First-principles data

With PBEsol, we obtain for AgPdNiGa (Pmmm) (remark: doubtful: it relaxed to a cell whose proportions differ from the given one's by over 8%) a ΔHf of -0.26 eV/atom.
With PET-OMat-S (machine-learned potential), we obtain for La2RhCuB2N2 (P-4m2) a lowest zone-center optical phonon frequency (negative if imaginary) of 106.5 cm-1.
With r²SCAN+D3(BJ)-ATM, we obtain for Nb₈Cu (I4/mmm, tetragonal) an atomic volume of 17.2 Å³ per atom.
Calculations on FeCoAl₂ (P4/mmm, tetragonal) (P4/mmm atomic arrangement with 67% mixed pairs) with MACE-MPA-0 (machine-learned potential) yield a ΔE relative to the P4/mmm ordered structure (33% unlike pairs) of 5.666 meV atom⁻¹.
Calculations on Cd₆Ni (R-3, rhombohedral) with PBEsol yield an atomic volume of 18.5 Å³ per atom.
Calculations on NaTaI₆ (C2/m, monoclinic) (-1% isotropic strain within the (010) plane) with r²SCAN+D3(BJ) yield an atomic volume of 38.3 Å³ per atom.
Calculations on WCo₂ (C2/m, monoclinic) with r²SCAN yield an atomic volume of 11.9 Å³ per atom.
With HSE06+D3, we obtain for Ge₃As₂Sb (C2/m, monoclinic) a calculated Eg (direct) of 0.625 eV.
With WC, we obtain for BaMgSbH (P4/nmm, tetragonal) an atomic volume of 24.5 Å³ per atom.
With LDA, we obtain for Mo₃ReS₆Te₂ (Imm2, orthorhombic) (remark: doubtful: it includes the strain energy of another functional's geometry) a ΔHf of -0.75 eV/atom.
With HSE06, we obtain for YGaN₂ (R-3m, rhombohedral) a calculated Eg of 2.59 eV.
Calculations on Li₃WO₃H₃ (R3, rhombohedral) with HSE06 yield a calculated Eg (direct) of 4.940 eV.
With r²SCAN, we obtain for Zr2CrRh (Cmmm) an atomic volume of 17.6 Å³ per atom.
With RPA@PBEsol, we obtain for MnCo2Sn (Fm-3m) (remark: doubtful: it includes the strain energy of another functional's geometry) a ΔHf of -0.16 eV/atom. As measured, it has a formation enthalpy of -62.41 kJ/mol (powder, 298 K, high-temperature direct synthesis calorimetry).
Calculations on La₂Y₃ScSe₉ (P3m1, trigonal) with LDA yield a calculated Eg of 0.96 eV.
With LDA (VWN), we obtain for PtN2 (Pa-3) a calculated Eg of 1.72 eV.
With LDA, we obtain for RuSi₂ (P4/mmm, tetragonal) a bulk modulus of 197 GPa.
With mBJ, we obtain for Y2Si2Se7 (C2/m) an orientationally averaged effective hole mass (harmonic average) of 0.723 mₑ.
With MACE-MPA-0 (machine-learned potential), we obtain for CaPb₂Te₃ (Immm, orthorhombic) a G_VRH of 21.52 GPa, an isotropic Young's modulus in the Voigt–Reuss–Hill (VRH) scheme of 54.05 GPa, an isotropic Poisson ratio (VRH) of 0.256, a polycrystalline longitudinal sound velocity of 3.137 km s⁻¹, a S-wave velocity of the polycrystalline material of 1.798 km s⁻¹ and a θD from elastic constants of 182.1 K.
With r²SCAN, we obtain for MoMnIrGe (F-43m, cubic) (uniaxially strained by +2% along [001]) (remark: doubtful) a uniaxial stress (tension positive) of 3.869 GPa.
Calculations on Cu3Au-type CrPt₃ (+3% isotropic strain within the (110) plane) with CHGNet 0.3.0 (machine-learned potential) yield an atomic volume of 15.4 Å³ per atom. When unstrained CrPt3 (Pm-3m) is measured, the volume is 14.52 Å³/atom (diffraction).
With rev-vdW-DF2, we obtain for BiSF (P3m1, trigonal) an atomic volume of 20.4 Å³ per atom.
Calculations on Al₂S₃ (Imm2, orthorhombic) with AM05 yield an atomic volume of 21.7 Å³ per atom.
With r²SCAN-L, we obtain for BaBi₂Al₂O₇ (R32, rhombohedral) (uniaxially strained by -2% along [0001]) a calculated Eg (direct) of 3.475 eV.
Calculations on Sc₂TiN₃ (Cmcm, orthorhombic) with PBEsol+DMFT yield a calculated Eg of 0.00 eV.
With r²SCAN, we obtain for CdZrO₃ (Pnma, orthorhombic) a G_VRH of 77.96 GPa, an isotropic Young's modulus in the Voigt–Reuss–Hill (VRH) scheme of 204.7 GPa, an isotropic Poisson ratio (VRH) of 0.312, a polycrystalline longitudinal sound velocity of 6.592 km s⁻¹ and a S-wave velocity of the polycrystalline material of 3.442 km s⁻¹.
Calculations on Hf₃SSeTe₄ (P3m1, trigonal) (P = 8 GPa) with MN15-L yield a calculated Eg of 0.00 eV.
With LDA, we obtain for Hg₃Cd₂Se₅ (R-3m, rhombohedral) (remark: doubtful: the average over energy may be far from the value at the Fermi level itself, and can even change the other way) a DOS within ~0.2 eV of EF of 0.430 states/eV per atom.
With MS1, we obtain for RuGa₂ (Fddd, orthorhombic) (+0.5% isotropic strain within the (001) plane) a total energy per atom referenced to zero strain of 2.014 meV atom⁻¹ and a ⟨σ∥⟩ (tension positive) of 1.231 GPa.
Calculations on Hf₂ReS₃Se₃ (Cm, monoclinic) with PBEsol yield a DOS within ~0.2 eV of EF of 0.236 states/eV per atom.
With r²SCAN, we obtain for W₃N (P6₃22, hexagonal) (P = 3 GPa) a DOS within ~0.2 eV of EF of 0.479 states/eV per atom.
Calculations on LaYScGaC (Pmmm, orthorhombic) (-1.6% isotropic strain within the (001) plane) with PET-OMat-S (machine-learned potential) yield an atomic volume of 22.4 Å³ per atom.